| Compound | Symmetry | Method | Result | lab value |
|---|---|---|---|---|
| ordered AuTe₀.₅S₀.₅ | Cm | r²SCAN+rVV10 | Im ε_inter at ħω = 0.5 eV 0.00; Im ε_inter at ħω = 0.75 eV 0.01; Im ε_inter at ħω = 1 eV 1.7; Im ε_inter at ħω = 1.25 eV 12; Im ε_inter at ħω = 1.5 eV 20; Im ε_inter at ħω = 2 eV 20 | - |
| Nd₃Pt₂ | R-3 | r²SCAN | CIE L* 79; colour parameter a* 1; CIELAB b* 11; C* (CIELAB color) 11 | - |
| BaRhIr₂Ga₄ | R-3m | r²SCAN | λ_dip (reflectance) 650 nm; reflectance at the local minimum of the reflection spectrum 47 % | - |
| K₃Mn₂SnCl₉ | P-3m1 | r²SCAN+U+rVV10 | m_e* in the ab plane 1.2 m0; effective mass of electrons along the crystallographic c axis 1.1 m0 | - |
| Pd₈Ga₂S | C2/m | r²SCAN | free-carrier plasma frequency 3.47 eV; RMS Fermi velocity 4.19 ×10⁵ m/s; product of resistivity and mean free path 18.8 ×10⁻¹⁶ Ω m²; ħω_p,min 2.61 eV; Drude plasma energy (maximum over directions) 4.48 eV; ρλ product along the best axis 12.3 ×10⁻¹⁶ Ω m² | - |
| Y₂Sc₂Si₂C | I4/mmm | r²SCAN | ρλ product along the least favorable axis 252 ×10⁻¹⁶ Ω m² | - |
| Sc2Ag4Zn5 | Fmmm | r²SCAN | ρλ product along the least favorable axis 19.0 ×10⁻¹⁶ Ω m² | - |
| LiLaGe₂ | Pnma | r²SCAN | volume 21.6 Å3/atom | volume = 21.35 Å³/atom (200 K, diffraction) |